Calculated properties

| formula | space group | case | functional | share of the lattice thermal conductivity that is tunnelling between modes at 300 K by the Boltzmann equation in a learned potential [%] | share of the heat-carrying phonons' scattering that is by four-phonon collisions at 300 K by the Boltzmann equation in a learned potential [%] | free path beyond which half of the heat is carried at 300 K by the Boltzmann equation in a learned potential [nm] | lattice thermal conductivity along a at 300 K by the Boltzmann equation in a learned potential [W/(m K)] | lattice thermal conductivity along b at 300 K by the Boltzmann equation in a learned potential [W/(m K)] | lattice thermal conductivity along c at 300 K by the Boltzmann equation in a learned potential [W/(m K)] | measured |
|---|---|---|---|---|---|---|---|---|---|---|
| cubic CaTe₂ | Pa3̄ | temperature: 300 | Boltzmann equation in PET-MAD, on a structure that the potential relaxed and DFT didn't | 12.15 | 11.2 | 6.5 | 0.87 | 0.87 | 0.87 | - |
| LiZr2Rh2CuSn2 | R3m | temperature: 300 | Boltzmann equation in PET-MAD, on a structure that the potential relaxed and DFT didn't | 14.06 | 16.6 | 13.9 | 2.12 | 2.12 | 2.03 | - |
| tetragonal Li₄CuAgSb₂ | P4̄m2 | temperature: 300 | Boltzmann equation in PET-MAD, on a structure that the potential relaxed and DFT didn't | 9.92 | 14.7 | 13.2 | 2.04 | 2.04 | 2.24 | - |
| orthorhombic beryllium dichloride | Pmc2₁ | temperature: 300 | Boltzmann equation in PET-MAD, on a structure that the potential relaxed and DFT didn't | 1.00 | 9.0 | 19.3 | 20.00 | 0.54 | 7.64 | - |
| orthorhombic BeSiO₃ | Ibam | temperature: 300 | Boltzmann equation in PET-MAD, on a structure that the potential relaxed and DFT didn't | 1.96 | 8.7 | 90.7 | 32.01 | 22.27 | 27.44 | - |
| Tl2TiSi3O9 | P63/m | temperature: 300 | Boltzmann equation in PET-MAD, on a structure that the potential relaxed and DFT didn't | 40.59 | 15.8 | 1.5 | 1.13 | 1.13 | 1.69 | - |
| orthorhombic TlCu₂SbS₄ | Ama2 | temperature: 300 | Boltzmann equation in PET-MAD, on a structure that the potential relaxed and DFT didn't | 20.43 | 15.3 | 23.7 | 0.76 | 0.59 | 0.61 | - |
| rhombohedral InGa₆N₇ | R3m | temperature: 300 | Boltzmann equation in PET-MAD, on a structure that the potential relaxed and DFT didn't | 0.15 | 5.3 | 168.2 | 105.25 | 105.25 | 53.70 | - |
| rhombohedral PbHfGe₂Te₆ | R3 | temperature: 300 | Boltzmann equation in PET-MAD, on a structure that the potential relaxed and DFT didn't | 2.00 | 8.0 | 62.1 | 3.00 | 3.00 | 0.61 | - |
| tetragonal LiMgTiTaIr₄ | P4/mmm | temperature: 300 | Boltzmann equation in PET-MAD, on a structure that the potential relaxed and DFT didn't | 0.74 | 8.6 | 51.5 | 13.05 | 13.05 | 12.06 | - |
| trigonal KBa₄Mg₂Re₂H₁₅ | P3̄m1 | temperature: 300 | Boltzmann equation in PET-MAD, on a structure that the potential relaxed and DFT didn't | 7.40 | 10.2 | 20.6 | 2.71 | 2.71 | 1.82 | - |
| monoclinic CuGaSnTe₄ | Pc | temperature: 300 | Boltzmann equation in PET-MAD, on a structure that the potential relaxed and DFT didn't | 1.27 | 9.9 | 101.3 | 3.51 | 3.71 | 4.61 | - |
| Rb2WO3(TeO3) | P213 | temperature: 300 | Boltzmann equation in PET-MAD, on a structure that the potential relaxed and DFT didn't | 33.30 | 6.9 | 13.9 | 1.16 | 1.16 | 1.16 | - |
| tetragonal CdAl₂SnP₄ | P4̄ | temperature: 300 | Boltzmann equation in PET-MAD, on a structure that the potential relaxed and DFT didn't | 1.58 | 9.5 | 221.9 | 14.87 | 14.87 | 8.18 | - |
| NaFeSnO4 | P2/m | temperature: 300 | Boltzmann equation in PET-OMat, on a structure that the potential relaxed and DFT didn't | 6.97 | 14.4 | 12.9 | 4.71 | 6.48 | 1.67 | - |
| tetragonal Al₅BiAs₄ | I4̄m2 | temperature: 300 | Boltzmann equation in PET-MAD, on a structure that the potential relaxed and DFT didn't | 0.27 | 12.9 | 150.7 | 31.49 | 31.49 | 15.20 | - |
| RbSn3Sb3 | Pnma | temperature: 300 | Boltzmann equation in PET-MAD, on a structure that the potential relaxed and DFT didn't | 7.81 | 13.7 | 14.5 | 0.49 | 1.79 | 0.33 | - |
| cubic CdCoFe₄O₈ | F4̄3m | temperature: 300, grain: 50 | Boltzmann equation in PET-OMat, on a structure that the potential relaxed and DFT didn't | 5.87 | 4.0 | 71.7 | 8.71 | 8.71 | 8.71 | - |
| KVTeO6 | Cc | temperature: 300 | Boltzmann equation in PET-MAD, on a structure that the potential relaxed and DFT didn't | 55.28 | 8.6 | 1.4 | 1.25 | 1.41 | 1.47 | - |
| tetragonal CaHfNi₂Sb₂ | P4̄m2 | temperature: 300 | Boltzmann equation in PET-MAD, on a structure that the potential relaxed and DFT didn't | 2.02 | 3.8 | 22.9 | 4.82 | 4.82 | 3.74 | - |
| tetragonal tin(IV) oxide | P4₂/mnm | temperature: 300 | Boltzmann equation in PET-MAD, on a structure that the potential relaxed and DFT didn't | 0.37 | 4.1 | 67.5 | 37.61 | 37.61 | 59.67 | thermal conductivity = 55 W/(m K) (rutile, in the basal plane), thermal conductivity = 51.4 W/(m K) (tetragonal, single crystal, along c, 298 K, laser flash) |
| KNa3Li2AlAs3 | P-1 | temperature: 300 | Boltzmann equation in PET-MAD, on a structure that the potential relaxed and DFT didn't | 39.40 | 14.4 | 7.5 | 0.84 | 0.77 | 0.58 | - |
| TlSr2LaHf4O12 | Pm | temperature: 300 | Boltzmann equation in PET-MAD, on a structure that the potential relaxed and DFT didn't | 26.09 | 5.3 | 5.6 | 2.45 | 2.34 | 2.40 | - |
| tetragonal strontium tetrafluoroberyllate | I4₁/a | temperature: 300 | Boltzmann equation in PET-MAD, on a structure that the potential relaxed and DFT didn't | 12.50 | 8.6 | 10.4 | 3.15 | 3.15 | 2.13 | - |
| orthorhombic ZrSnO₄ | Pmmm | temperature: 300 | Boltzmann equation in PET-MAD, on a structure that the potential relaxed and DFT didn't | 2.00 | 4.0 | 39.7 | 18.78 | 18.76 | 31.79 | - |
| SrWO4 | I41/amd | temperature: 300 | Boltzmann equation in PET-MAD, on a structure that the potential relaxed and DFT didn't | 10.24 | 20.4 | 12.1 | 2.14 | 2.14 | 3.15 | SrWO4 (I41/a): thermal conductivity = 3.133 W/(m K) (in the basal plane, 303.15 K, laser flash diffusivity with DSC specific heat); SrWO4 (scheelite, I41/a): thermal conductivity = 2.948 W/(m K) (along c) |
| rhombohedral Ca₂HfBe₂As₄ | R3̄m | temperature: 300 | Boltzmann equation in PET-MAD, on a structure that the potential relaxed and DFT didn't | 2.16 | 10.8 | 24.0 | 8.76 | 8.76 | 3.05 | - |
| tetragonal GaAl₄As₅ | I4̄m2 | temperature: 300 | Boltzmann equation in PET-MAD, on a structure that the potential relaxed and DFT didn't | 0.00 | 13.0 | 230.8 | 46.77 | 46.77 | 33.45 | - |
| K2CuAl3Te6 | C2/c | temperature: 300 | Boltzmann equation in PET-MAD, on a structure that the potential relaxed and DFT didn't | 46.70 | 16.5 | 2.4 | 0.49 | 0.43 | 0.25 | - |
| orthorhombic Be₇SiN₆ | C222 | temperature: 300 | Boltzmann equation in PET-MAD, on a structure that the potential relaxed and DFT didn't | 1.01 | 2.4 | 62.5 | 46.89 | 62.54 | 54.29 | - |
| rhombohedral YScB₂O₆ | R3̄ | temperature: 300, grain: 20 | Boltzmann equation in PET-MAD, on a structure that the potential relaxed and DFT didn't | 5.08 | 5.8 | 26.8 | 7.90 | 7.90 | 8.60 | - |
| orthorhombic RbNaMgBr₃Cl | Pmc2₁ | temperature: 300 | Boltzmann equation in PET-MAD, on a structure that the potential relaxed and DFT didn't | 33.00 | 8.7 | 6.2 | 1.08 | 0.47 | 0.46 | - |